1. ZnHgSeTe [R3m]: PBEsol a-axis length 4.291 Å, cell parameter along the c axis 21.34 Å, calculated density 6.920 g cm⁻³, average nearest-neighbor distance 2.593 Å
2. calcite-type TiBO3: PBEsol N(E) within ~0.2 eV of EF 0.631 states/eV per atom, spin polarization ratio near the Fermi energy 99.99 %, maximum local spin moment 0.902 Bohr magnetons
3. RuNbO4 [Cmmm], +2.4% biaxial strain in the (100) plane: PBE N(E) within ~0.2 eV of EF 0.679 states/eV per atom, spin polarization ratio near the Fermi energy -45.80 %, maximum local spin moment 0.542 Bohr magnetons, E_strain 17.33 meV/atom, half-trace of the in-plane stress tensor (compression negative) 8.719 GPa
4. InGa3Al2N6 [P3m1, No. 156]: PET-MAD-S 1.6 (machine-learned potential) (remark: without LO-TO splitting) maximum zone-center phonon frequency (no LO-TO splitting) 793 cm-1
5. cubic Ba2BiTaO6: revTPSS calculated lowest direct band-gap energy E_dir 2.627 eV; vs observed: Ba2BiTaO6 (R-3): band gap = 3.2 eV (film, 40 nm, optical absorption)
6. La3FeAl2O9 [P4/mmm, No. 123], -1.2% biaxial strain in the (001) plane: PBEsol volume 10.7 Å³/atom
7. double perovskite Ba2NiMoO6 [Fm-3m, No. 225], at 4.5 GPa: PBE volume 12.9 Å³/atom; vs observed: Ba2NiMoO6 (Fm-3m) at ambient pressure: volume = 13.03 Å³/atom (diffraction)
8. Sn5Ge3O8 [Cm, No. 8]: HSE06@PBE (remark: doubtful: the cell's symmetry or starting geometry may have kept it from a lower structure) calculated electronic band gap 2.14 eV
9. TaSi2C3 [P3m1, No. 156]: MS2 N(E) within ~0.2 eV of EF 0.320 states/eV per atom
10. MgZnSSe [P3m1, No. 156]: PBEsol calculated density 3.719 g cm⁻³, average nearest-neighbor distance 2.417 Å, a-axis length 3.968 Å, cell parameter along the c axis 6.572 Å, ⟨dNN⟩ (Mg site, 4-fold coordination) 2.488 Å
11. AlB3N4 [P-6m2, No. 187]: LDA formation energy per atom -0.92 eV atom⁻¹
12. AgSbF2Br2 [P4mm, No. 99], +1% biaxial strain in the (001) plane, other dimensions held: PBE+D3(BJ) N(E) within ~0.2 eV of EF 0.067 states/eV per atom, E_strain 0.884 meV/atom, half-trace of the in-plane stress tensor (compression negative) 0.846 GPa
13. Ta3SbS10 [P4mm, No. 99]: LDA N(E) within ~0.4 eV of EF 0.288 states/eV per atom
14. Cs2S3 [Cmc21, No. 36], +1% biaxial strain in the (010) plane: LDA calculated lowest direct band-gap energy E_dir 1.238 eV
15. Cs4TiSe4 [P-43m, No. 215]: PBEsol a-axis length 7.080 Å, calculated density 4.189 g cm⁻³, average nearest-neighbor distance 2.922 Å
16. CsN2 [I4/mmm, No. 139], on the lattice of CsO2: PET-OMAD-S (machine-learned potential) lowest zone-center optical phonon frequency (negative if imaginary) 164.6 cm-1
17. ZrNCl, sheet: HSE06@PBE calculated lowest direct band-gap energy E_dir 3.145 eV
18. Cd4Hg4S7Se [Pm, No. 6]: SevenNet-0 (machine-learned potential) formation energy per atom -0.39 eV atom⁻¹
19. Ga2TeS [R-3m]: RPBE (remark: doubtful: it includes the strain energy of another functional's geometry) formation energy per atom -0.16 eV atom⁻¹
20. rock-salt ZrN [Fm-3m, No. 225], -2.4% uniaxial strain along [001]: SevenNet-l3i5 (machine-learned potential) E_strain 10.10 meV/atom, uniaxial stress σ (positive in tension) -11.44 GPa
21. BiNbO4 [Cmmm, No. 65]: PBE calculated lowest direct band-gap energy E_dir 1.522 eV; vs observed: BiNbO4 (P-1): band gap = 3.36 eV (powder, diffuse reflectance)
22. PdPtGeSi [Pm], -1.5% biaxial strain in the (100) plane: PBE maximum distance from Si to its first-shell neighbors 2.973 Å, strain perpendicular to the (100) plane 1.667 %
23. HfSSe [P3m1, No. 156]: PBE calculated electronic band gap 0.52 eV
24. Zr3TiN4 [R-3m, No. 166]: PET-OMat-S (machine-learned potential) volume 11.5 Å³/atom